crystal; space group; theory; result; experiment
Ba3GeS5; Pnma; PBE+D3; "unit-cell edge length a 11.919 Å; lattice constant b 9.538 Å; c-axis length 8.577 Å"; a = 12.053, b = 9.55, c = 8.598 Å (296 K, diffraction, on the paper's own axes)
strontium manganese arsenide (SrMn₂As₂); P3̄m1; r²SCAN; "unit-cell edge length a 4.293 Å; c-axis length 7.276 Å"; a = 4.296, c = 7.3 Å (trigonal CaAl2Si2-type, 300 K, hexagonal setting, powder XRD Rietveld)
chalcopyrite copper gallium sulfide; -; PBE+D3; "unit-cell edge length a 5.302 Å; c-axis length 10.506 Å"; a = 5.34 Å (chalcopyrite, X-ray diffraction)
defect chalcopyrite zinc gallium selenide; -; vdW-DF-cx; "unit-cell edge length a 5.517 Å; c-axis length 10.891 Å"; a = 5.496, c = 10.99 Å (defect chalcopyrite, 298 K, structure uncertain)